DFT (PBE) predicts that Mo4Cr4CN7 (P3m1) (-1% biaxial strain in the (0001) plane) (remark: doubtful) has a cell volume per atom of 9.0 A^3/atom. DFT (r2SCAN) gives cubic Mo1 Ru2 (Fd-3m, No. 227) a cell volume per atom of 14.7 A^3/atom. r²SCAN+D4 predicts that orthorhombic Se (Pbam, No. 55) has a cell volume per atom of 25.2 A^3/atom. As measured, Se (P21/c) has a volume of 30.28 Å³/atom (diffraction). PET-OMAD-S (machine-learned potential) predicts that CuAu-ordered Ga2PAs has a cell volume per atom of 21.4 A^3/atom.